| compound | space group | case | method | remark | result | observed |
|---|---|---|---|---|---|---|
| cubic SnHf3 | Pm-3m | - | PBEsol | - | formation energy -0.30 eV per atom | - |
| monoclinic ordered SnZnSe1.5Te0.5 | C2 | - | PBEsol | - | mean distance from the Sn site to its 4 nearest neighbours 2.898 Å | - |
| orthorhombic Pd3TaTi2Ge3 | Amm2 | - | PBEsol | - | elastic Debye temperature 385.7 K | - |
| CuAl2-type NiTa2 | - | ε_biax = +1% in the (100) plane | SevenNet-l3i5 (machine-learned potential) | - | volume 15.8 Å³ per atom | unstrained NiTa2 (I4/mcm): volume = 15.55 Å³/atom (diffraction) |
| tetragonal AlPd3 | I4/mcm | - | HSEsol+SOC | - | calculated band gap 0.00 eV | - |
| hexagonal ordered Zr0.5Ti0.5Al3 | P-6m2 | - | PBEsol | - | density of states within about 0.2 eV of the Fermi level 0.601 states/eV per atom; shear modulus (Hill average) 60.89 GPa; Young's modulus (Hill average) 153.6 GPa; elastic constant C11 194.6 GPa; elastic constant C12 66.02 GPa; elastic constant C13 73.89 GPa | - |
| rhombohedral ordered In0.6Al0.4P0.2Sb0.8 | R3m | +3% (0001) biaxial strain, out-of-plane dimension fixed | GAM | - | energy relative to the unstrained cell 15.84 meV/atom; mean in-plane stress, positive in tension 2.463 GPa | - |
| rhombohedral NiAlF6 | R-3 | fixed CrNiF6 cell | r2SCAN | doubtful: two programs disagree under PBEsol | mean distance from the Al site to its 6 nearest neighbours 1.817 Å | - |